Formula, Space group, System, Functional, Remark, Result, experiment
NpTe, Fm-3m, "(110) surface, 12.9 Å film", r²SCAN, -, largest atomic spin magnetic moment 4.323 Bohr magnetons, -
Hf6VSb2, P31m, "neutral C interstitial, 27-atom cell, from the pure elements", r²SCAN, -, ΔEf -1.1 eV, -
Cr1 Ni3 Pt1, "C2/m, #12", "(010) surface, 3.6 Å film", r²SCAN, -, average nearest-neighbor distance ⟨dNN⟩ 2.295 angstrom; geometric slab thickness excluding atomic radii 2.180 angstrom; smallest interatomic separation 1.804 angstrom, -
Ga5P3As2, Imm2, "(100) surface, 7.8 Å film", HSE, -, calculated electronic band gap 1.8 eV, "bulk GaAs0.4P0.6 (alloy, F-43m): band gap = 2.1 eV (300 K)"
Ga8Al2N4As5P, Pm, -, SevenNet-l3i5 (machine-learned potential), -, compression modulus 83 GPa, -
SnSe5, C2/m, "sheet, 1 layer", HSE06+D3, -, average nearest-neighbor distance ⟨dNN⟩ 2.648 angstrom; vertical distance between the top and bottom atoms 3.138 angstrom; unit-cell parameter a 3.763 angstrom; b 6.431 angstrom, -
Nb3 Se1, "Pm-3n, #223", -, DFT-LDA, -, D(E) averaged from about 0.4 eV below to about 0.4 eV above EF 0.577 states/eV per atom, -
Al1 Co1 Nb1 Ru1, "P4mm, #99", "neutral Co-on-Ru antisite defect (next to 4 Al, 1 Co, 4 Nb and 5 Ru), 48-atom cell, from the pure elements", r²SCAN+rVV10, not the ground state; doubtful: it includes the strain energy of another functional's geometry, ΔEf 0.8 eV, -